DFT results

formula & space group & case & functional & calculated least direct gap [eV] & experiment \\
\hline
B₆Ca₁₀Ge₁₆O₅₁ & Pba2 & - & vdW-DF-cx & 3.18 & - \\
Cs2TeI6 & Fm-3m & - & r2SCAN-L & 1.75 & - \\
manganese metagermanate (MnGeO₃) & Pbca & - & revPBE & 0.61 & - \\
pyrophanite (manganese metatitanate) & R3̄ & - & vdW-DF-cx & 1.35 & - \\
BaV₂O₆·H₂O & P2₁2₁2₁ & geometry: r2SCAN & PBEsol-1/2 & 4.04 & - \\
caesium silver bismuth chloride double perovskite & - & cell and ions relaxed in r2SCAN+rVV10 & CAM-B3LYP & 6.55 & - \\
beta-iron disilicide & - & - & HSE06+D3 & 1.87 & smallest direct gap 0.83 eV \\
trinickel tellurate (Ni₃TeO₆) & R3 & at the r2SCAN+U geometry & G0W0 from HSE06 & 4.10 & optical gap 2.6 eV (roughly, the onset of strong interband transitions, at 4.2 and 300 K, from optical transmittance, on a single crystal) \\
orthorhombic lanthanum gallium oxide & Pnma & - & rVV10 & 3.19 & band gap 4.4 eV \\
Bi₂CdS₄ & C2/m & cell and ions relaxed in r2SCAN+rVV10 & DD-r2SCANH with spin-orbit coupling & 1.78 & - \\
NASICON-type O₁₂P₃RbTi₂ & - & - & HSE06+D3 & 4.62 & - \\
CaC2-type potassium hyperoxide & - & - & revTPSS & 0.47 & - \\
CdCl2-type CoCl2 & R-3m & on the r2SCAN+U+rVV10 structure & r2SCANh & 3.46 & optical gap 3.35 eV (single crystal, charge-transfer absorption edge) \\
claudetite (diarsenic trioxide) & - & cell and ions relaxed in r2SCAN+rVV10 & r2SCAN0 & 6.22 & band gap 4.0 eV (monoclinic) \\
disodium hexatitanate (Na₂Ti₆O₁₃) & C2/m & - & PBE0 & 5.47 & band gap 3.5 eV (powder) \\
Pb2VO2(SeO3)2Cl & P21 & on the r2SCAN structure & mBJ & 1.79 & - \\
double perovskite lanthanum magnesium titanate & - & geometry: r2SCAN & r2SCANh & 4.61 & - \\
LiO₈W₂Yb & P2/c & - & BLYP & 0.13 & - \\
alpha-beryllium dichloride & - & - & HSE06+D3 & 8.11 & - \\
NbO₆Sr₂Yb & P2₁/c & - & B3LYP & 4.59 & - \\
empressite (AgTe) & - & cell and ions relaxed in r2SCAN+rVV10 & G0W0 from HSE06 & 0.92 & band gap 0.73 eV (orthorhombic) \\
zircon-type europium(III) vanadate & - & geometry: r2SCAN & r2SCAN0 & 4.86 & - \\
manganese selenophosphate (MnPSe₃) & R3̄ & cell and ions relaxed in r2SCAN+rVV10 & r2SCAN0 & 3.43 & band gap 2.5 eV \\
potassium metasilicate (K₂SiO₃) & P2₁/c & - & r2SCAN+D3 & 4.64 & - \\
As₂Mn₂Zn & P3̄m1 & geometry: r2SCAN & PBE0 & 1.85 & - \\
Ba6Al4(B6O13)(B6O14)(BO3)2 & P-1 & - & HSE06+D3 & 6.40 & - \\
alpha-antimony(III,V) oxide & - & - & HSE06+D3 & 3.50 & band gap 3.26 eV (powder, UV-vis absorption at room temperature) \\
Cu2ZnSnSe4 & I-42m & - & HSEsol & 0.68 & Cu2ZnSnSe4 (kesterite, I-4): band gap 1.0 eV (approximate value) \\
rock-salt strontium monotelluride & Fm3̄m & - & B3LYP & 3.86 & smallest direct gap 3.6 eV (optical spectroscopy) \\
nickel monoxide (NiO) & Fm3̄m & - & HSEsol & 4.87 & NiO (R-3m): band gap 4.0 eV (powder, O K-edge x-ray emission and absorption) \\
Cs₂MgSe₈Sn₃ & P2₁2₁2₁ & - & r2SCAN & 1.79 & band gap 1.92 eV (orthorhombic) \\
tetragonal barium titanium oxide & - & - & HSE06+D3 & 3.72 & smallest direct gap 3.05 eV (tetragonal, single crystal, 298 K, from k^2 extrapolation, optical absorption edge) \\